Simulation summary

rutile magnesium difluoride in P4_2/mnm, No. 136, [001] axis strained uniaxially by +2% by PBEsol+D3 => average volume per atom 11 Å^3/atom; vs measured: unstrained MgF2 (P42/mnm): volume = 10.88 Å³/atom (diffraction)
rock salt lead monoselenide in Fm-3m, No. 225, +0.75% (001) biaxial strain by PET-OMAD-S (machine-learned potential) => average volume per atom 29 Å^3/atom; vs measured: unstrained PbSe (Fm-3m): volume = 28.71 Å³/atom (diffraction)